According to GGA-PBEsol, rhombohedral Be2CdZn2Te5 (space group R3m) has a lowest optical phonon at the zone centre (negative if imaginary) of 27.98 cm⁻¹, a mean electronic relative permittivity of 8.416 and a long-wavelength refractive index (mean over directions) of 2.901.

According to r²SCAN, hexagonal SrAgSi (space group P63/mmc) has a volume of 25.3 Å³ per atom.

According to SOGGA, Ruddlesden-Popper Ba2ZrO4 (space group I4/mmm) (at 6 GPa) (remark: without LO-TO splitting) has a highest zone-center phonon frequency of 582 cm⁻¹.

According to GFN1-xTB (tight binding), B5N3PAs (space group Imm2) (remark: doubtful) has a hole mass (harmonic mean over directions) of 0.432 m_e.

According to r²SCAN, orthorhombic zinc orthostannate (space group Imma) has a formation energy of -1.58 eV per atom.

At the HSE level, rhombohedral KNS3 (space group R3m) shows an elastic constant C44 of -1.85 GPa.

According to HSE, CaAg2Se4 (space group I41/a) (remark: doubtful: the average over energy may be far from the value at the Fermi level itself, and can even change the other way) has a density of states within about 0.4 eV of the Fermi level of 0.156 states/eV per atom.

At the r²SCAN level, monoclinic ScBiO4 (space group P2/c) shows a highest zone-centre vibration of the computed cell of 673.5 cm⁻¹.

According to r2SCAN+SOC, hexagonal iron germanide (space group P6/mmm) has a density of states within about 0.2 eV of the Fermi level of 0.513 states/eV per atom, a largest spin moment on one atom of 2.398 μB and a largest orbital moment on one atom, in size of 0.048 μB. Experimentally, it has an ordered moment of 1.67 μB (hexagonal, for Fe, 4.2 K).

At the HSE level, orthorhombic Mg2OS (space group Pmmn) shows a computed smallest direct gap of 4.372 eV.

At the HSE level, L12 TiIr3 shows a volume of 14.1 Å³ per atom. Measurements on it find a volume of 14.21 Å³/atom (diffraction).

According to GGA-PBEsol, Y2Ni2Te (space group P-6m2) (+1% biaxial strain in the (0001) plane) has a density of states within about 0.2 eV of the Fermi level of 1.204 states/eV per atom, an energy relative to the unstrained cell of 1.493 meV/atom and a mean in-plane stress, positive in tension of 1.250 GPa.

According to PBEsol+DMFT, Ru2CoNi2 (space group C2/m) has a computed band gap of 0.00 eV.

According to r²SCAN, cesium silver bismuth bromide double perovskite (remark: without LO-TO splitting) has a highest zone-center phonon frequency of 174 cm⁻¹. Experimentally, Cs2AgBiBr6 (Fm-3m) has a highest zone-centre phonon of 175 cm⁻¹ (single crystal, Raman spectroscopy at 532 nm).

According to GGA-PBEsol, triclinic LiCuGa2SeS3 (space group P1) has a bulk modulus of 62 GPa.

According to optB88-vdW, orthorhombic Ca3ZnO4 (space group Cmmm) has a computed band gap of 3.01 eV.